Computed values

r²SCAN gives TaNbN2 (Imm2) a lattice parameter a of 2.945 Å, a unit-cell edge length b of 11.52 Å and a unit-cell parameter c of 5.101 Å.

r2SCAN+D3(BJ)-ATM predicts that a (10-10)-oriented hexagonal Ru2B3 surface (#194) (5.0 Å slab) (remark: doubtful) has a density of states within about 0.2 eV of the Fermi energy of 0.426 states/eV per atom.

HSE06@PBE predicts that an ultrathin sheet of trigonal MoSSe (#164) (4-layer-thick film) has a computed VBM–CBM gap of 1.17 eV. When MoSSe (P3m1) is measured, the optical gap is 1.78 eV (film, 1 layer, 0 K, photoluminescence of the neutral exciton).

HSE06 predicts that an ultrathin sheet of W3Se5S (remark: doubtful) has an electron affinity χ of 3.65 eV.

PBE gives a (010)-oriented monoclinic LiSbSe2 surface (#11) (14.4 Å slab) (remark: doubtful) a surface energy of 0.08 J/m².

PBE predicts that a (11-20)-oriented rhombohedral CdHgSSe surface (#160) (8.6 Å slab) has an electron affinity χ of 4.64 eV.

PBEsol gives S substituting for P (next to 2 Nb and 4 Ta) in TaNbP2 (Pmm2) (25% S) (remark: doubtful: the average over energy may be far from the value at the Fermi level itself, and can even change the other way) a density of states within about 0.4 eV of the Fermi energy of 0.294 states/eV per atom.

LDA predicts that an ultrathin sheet of monoclinic As4S3Se3 (#8) (3-layer-thick film) (remark: doubtful) has an ionization energy of 5.07 eV.

r²SCAN gives monoclinic HfTa2Nb2C5 (#8) a lattice parameter a of 5.518 Å, a unit-cell edge length b of 3.186 Å and a unit-cell parameter c of 13.12 Å.

RPBE gives monoclinic Al4SiO8 (#12) (remark: doubtful: it includes the strain energy of another functional's geometry) a formation energy per atom of -2.73 eV/atom.

LDA gives the (110) surface of rutile TiO2 (P42/mnm) (9.7 Å film) an electron affinity χ of 6.33 eV. Experiment gives TiO2 (rutile, P42/mnm) an electron affinity of 3.9 eV (approximate).

PBE gives a (110)-oriented orthorhombic Fe2PtPd surface (#47) (4.3 Å slab) a density of states within about 0.2 eV of the Fermi energy of 0.861 states/eV per atom, a spin polarization near the Fermi level of -65.08 % and a largest single-site spin moment (m_max) of 2.984 μB.